First-principles data

rev-vdW-DF2 predicts that tetragonal Ni2As (No. 129) (same cell size and shape as Cu2As) has a theoretical band gap of 0.00 eV.

AM05 predicts that MnFeZnAl3 (I4/mmm) has a density of states within about 0.4 eV of the Fermi level of 0.763 states/eV per atom, a spin polarisation near the Fermi level of -50.76 % and a largest spin moment on one atom of 1.250 μB.

PET-OMat-S (machine-learned potential) gives V2NiSi2 (Immm) a lowest optical phonon at the zone centre (negative if imaginary) of 147.2 cm⁻¹.

SevenNet-0 (machine-learned potential) predicts that trigonal NaAgPtBr6 (No. 149) has a volume of 30.3 Å³/atom.

r2SCAN gives monoclinic ordered Mg0.25Cd0.75S0.5Se0.5 (No. 6) a mean electron mass of 0.16 m_e.

PBEsol predicts that tetragonal Li3InAl2Te6 (No. 82) has an elastic Debye temperature of 175.3 K.

r2SCAN gives monoclinic NaAsSe3 (No. 12) (remark: doubtful) a mean electron mass of 0.69 m_e.

HSE06 predicts that orthorhombic Sr2Pd3O5 (No. 65) (remark: doubtful) has a theoretical band gap of 0.79 eV.

PET-OMat-S (machine-learned potential) gives Pb3STeSe (C2/m) a transverse speed of sound in a polycrystal of 1.715 km/s and an elastic Debye temperature of 181.6 K.

PET-OMat-S (machine-learned potential) predicts that β-barium fluorozirconate (under biaxial strain of -1.5% in the (001) plane) has a volume of 15.5 Å³/atom. When unstrained BaZrF6 (Cmme) is measured, the volume is 15.02 Å³/atom (293 K, diffraction).

r2SCAN gives orthorhombic GaAl2P3 (No. 44) (at 4 GPa) a lattice constant a of 3.815 Å, a lattice constant b of 11.44 Å, a lattice constant c of 5.387 Å, a density of 3.059 g/cm³, a mean distance to the nearest neighbour of 2.334 Å and a shortest distance from P to its first shell of neighbours of 2.334 Å.

rSCAN gives hexagonal ordered LaZn1.5Cd0.5 (No. 187) a density of states within about 0.4 eV of the Fermi level of 0.860 states/eV per atom.

r2SCAN+SOC gives tetragonal NbVN (No. 129) a density of states within about 0.2 eV of the Fermi level of 0.479 states/eV per atom.

PBEsol+DMFT gives orthorhombic TiAgB (No. 63) (under biaxial strain of -2.4% in the (100) plane) a largest lasting moment of a d shell in the paramagnet of 0.096 μB, a largest instantaneous moment of a d shell of 1.594 μB and a mass enhancement of the quasiparticles of 1.117.

PBEsol predicts that tetragonal W5Mo (No. 123) (same cell size and shape as Nb5Mo) has a density of states within about 0.2 eV of the Fermi level of 0.515 states/eV per atom.

HSE06 predicts that Ti2ZrC (C2/m) (remark: without LO-TO splitting) has a top optical phonon of 659 cm-1.

LDA (VWN) predicts that trigonal MgZn5Te6 (No. 162) (remark: doubtful: it includes the strain energy of another functional's geometry) has an energy of mixing from MgTe and ZnTe in the P63/mmc structure of 17.45 meV/atom.

vdW-DF2 gives Co4Ir2Ni3 (C2/m) a density of states within about 0.4 eV of the Fermi level of 1.604 states/eV per atom, a spin polarisation near the Fermi level of -30.92 %, a largest spin moment on one atom of 1.642 μB and an energy of mixing from Ir2Ni and Co2Ni in the P-3m1 structure of 20.91 meV/atom.

rVV10 gives Hf2TiSe6 (R-3) (-3% biaxial strain in the (0001) plane) a volume of 23.7 Å³/atom.

r2SCAN+rVV10 gives GeSc2STe3 (R3m) (+0.5% biaxial strain in the (0001) plane) (remark: without LO-TO splitting) a top optical phonon of 285 cm-1.

PBEsol gives tetragonal Rb2AgNbO4 (No. 121) (same cell size and shape as Rb2KNbO4) a lowest optical phonon at the zone centre (negative if imaginary) of -104.2 cm⁻¹.

MACE-MPA-0 (machine-learned potential) gives LaRhAsO (P4/nmm) a lowest optical phonon at the zone centre (negative if imaginary) of 58.13 cm⁻¹.

PBEsol+D3(BJ) predicts that tetragonal ordered BeS0.5Se0.5 (No. 115) (-1.6% [110] uniaxial strain) has a volume of 15.1 Å³/atom.

HSE06+D3 predicts that trigonal Zn2Al2S2Se3 (No. 164) has a density of 4.222 g/cm³, a mean distance to the nearest neighbour of 2.354 Å, a lattice constant a of 3.760 Å, a lattice constant c of 15.61 Å and a mean distance from the Zn site to its 6 nearest neighbours of 2.585 Å.

Stillinger-Weber (force field) predicts that monoclinic Cd6SeS3Te2 (No. 5) has a lowest optical phonon at the zone centre (negative if imaginary) of 76.54 cm⁻¹.

DD-r2SCANH+SOC predicts that rhombohedral CaMgSbCl (No. 166) has a theoretical band gap of 2.44 eV.

mBEEF gives cubic Al4LaY (No. 216) a volume of 21.1 Å³/atom.

LDA predicts that rhombohedral Au2AgZn4 (No. 166) (remark: doubtful: it includes the strain energy of another functional's geometry) has an energy of formation of -0.08 eV/atom.

PBEsol gives orthorhombic Mg3Hf2ZrIr3In3 (No. 44) (remark: doubtful) a mean electron mass of 1.06 m_e.

PBEsol predicts that orthorhombic ordered MoIn0.5Ga0.5O4 (No. 44) has a volume of 11.3 Å³/atom.

r2SCAN predicts that tetragonal Ti2SiC (No. 123) (ε = +1% along [100], all other strain components zero) (remark: without LO-TO splitting) has a top optical phonon of 534 cm-1.

PBEsol gives InAl2N3 (Imm2) (+3.6% biaxial strain in the (001) plane) an energy relative to the unstrained cell of 19.41 meV/atom and a mean in-plane stress, positive in tension of 6.989 GPa.